We ran GGA-PBE on GeCTe$_4$ in C2, #5 and found that its crystallographic density D$_x$ is 4.630 g/cm³, its mean nearest-neighbor separation is 2.335 angstrom, its lattice parameter along the a axis is 12.39 angstrom, its unit-cell parameter b is 6.790 angstrom, its c-axis lattice parameter is 10.88 angstrom and its lattice angle β of the conventional cell is 111.2 °.

When CdZnSeTe in Pmm2, #25 (+1% [010] uniaxial strain) is calculated with HSEsol, the calculated E$_g$^dir is 1.436 eV.

We ran HSE06@PBE on aluminate sodalite Al$_6$Cd$_4$O$_{12}$S (-3% [111] uniaxial strain) and found that its calculated bandgap is 4.2 eV.

We ran GGA-PBE on TaAlSe$_4$ in P-6m2, #187 and found that its calculated bandgap is 0.0 eV.

We ran Stillinger-Weber (force field) on Cd$_7$S$_4$Se$_3$ in R3m, #160 and found that its shear modulus (VRH average) is 36.64 GPa, its Young's modulus (Voigt–Reuss–Hill average) is 90.73 GPa, its elastic modulus C$_{11}$ is 109.4 GPa, its elastic modulus C$_{12}$ is 33.76 GPa, its elastic modulus C$_{13}$ is 30.10 GPa and its elastic modulus C$_{33}$ is 113.1 GPa.

When a sheet of ScTe3 is calculated with GGA-PBEsol, the DOS near E$_F$ (about ±0.2 eV) is 0.354 states/eV per atom.

We ran DFT-LDA on hexagonal close-packed palladium and found that its volume is 14 Å3/atom. Measurements on Pd (Fm-3m) find a volume of 14.75 Å³/atom (diffraction).

When ScInO$_3$ in P6$_3$/mmc, #194 is calculated with DFT-LDA (remark: doubtful), the hole eff. mass (directional harmonic avg.) is 0.696 mₑ.

When LaYO$_3$ (lanthanum yttrium oxide) in P3m1, #156 ((11-20) in-plane biaxial strain of -3.6%) is calculated with GGA-PBEsol, the calculated bandgap is 3.9 eV.

We ran r²SCAN on GeSi$_5$N$_8$ in I-4, #82 ((110) in-plane biaxial strain of -2%) and found that its avg. in-plane stress (+ = tension) is -12.21 GPa.

We ran HSE on wurtzite cadmium sulphide in P6$_3$mc, #186 ((0001) in-plane biaxial strain of +0.75%) and found that its calculated bandgap is 2.1 eV. In experiments on unstrained CdS (wurtzite, P63mc), the band gap is 2.5 eV (bulk).

When RuCo$_3$Si$_8$ in Pmmm, #47 is calculated with PET-OMat-S (machine-learned potential), the E$_{form}$ is -0.4 eV/atom.

We ran DFT-LDA on NbTaCN in P3m1, #156 ((0001) in-plane biaxial strain of +0.5%) and found that its DOS near E$_F$ (about ±0.2 eV) is 0.419 states/eV per atom and its average band velocity magnitude at E$_F$ is 4.523 10⁵ m/s.

We ran GGA-PBE on Sn$_2$Co$_2$RuMn in P-3m1, #164 and found that its DOS near E$_F$ (about ±0.2 eV) is 0.470 states/eV per atom, its degree of spin polarisation around E$_F$ is 45.63 % and its maximum spin magnetic moment on a single atom is 3.257 μB.

When BeHgZn2Te4 in #121 is calculated with GGA-PBEsol, the hole eff. mass (directional harmonic avg.) is 0.172 mₑ and the E$_{rel}$ (reference: Pmm2 ordering, 29% unlike pairs) is -0.579 meV atom⁻¹.

We ran RPBE on VWO$_4$ in Cmmm, #65 and found that its magnetic moment per atom is 0.4 Bohr magnetons per atom.